With DFT (PBE), we obtain for ZnCdMgO3 in Imm2 (-3% strain applied along the [100] axis) a volume per atom of 14 A^3/atom.
Calculations on BN in P-6m2 with GFN1-xTB (tight binding) (remark: without LO-TO splitting) yield a highest-frequency Γ mode without LO–TO splitting of 1255 1/cm. Experimentally, BN (hexagonal, AA' stacking, P63/mmc) has a highest zone-centre phonon of 1367 cm⁻¹ (infrared spectroscopy).
With PET-OMAD-S (machine-learned potential), we obtain for rock-salt PbTe in Fm-3m a volume per atom of 33 A^3/atom. As measured, it has a volume of 33.73 Å³/atom (diffraction).
With WC, we obtain for Co4HfZrSi4 in C2/m (+1.5% uniaxial strain along [001]) a density of states within about 0.2 eV of the Fermi energy of 0.568 states/eV per atom.
With DFT (PBE), we obtain for FeSi-type RuSi in P213 a ΔHf of -0.6 eV per atom. In experiments on RuSi (phase not stated), the formation enthalpy is -67 kJ/mol, or -0.347 eV/atom (298 K).
With vdW-DF-cx, we obtain for Al2NiRu in Pmmm (P4/mmm ordering, 33% unlike pairs) a volume per atom of 13 A^3/atom.
Calculations on SnCdO2 in P4mm with vdW-DF-cx (remark: doubtful: it relaxed to a cell whose proportions differ from the given one's by over 8%) yield a volume per atom of 16 A^3/atom.
With r2SCAN+rVV10, we obtain for B4N2AsP in P1 (ε = +2% along [001], all other strain components zero) a density of states within about 0.2 eV of the Fermi energy of 0.134 states/eV per atom.
Calculations on Ga4Sb3As in R3m with DFT (PBE) yield a volume per atom of 29 A^3/atom.
With rSCAN, we obtain for NiPtSi in I-4m2 a density of states within about 0.2 eV of the Fermi energy of 0.493 states/eV per atom and an average Fermi velocity of 5.821 10⁵ m/s.
Calculations on Sr2CsAsI2 in P-6m2 with DFT (PBEsol) yield a lowest zone-centre optic mode frequency (negative when imaginary) of 40.23 1/cm.
Calculations on Ti3HfSi4 in Pmmm (-2.25% strain applied along the [001] axis) with DFT (PBE) yield a density of states within about 0.2 eV of the Fermi energy of 0.530 states/eV per atom.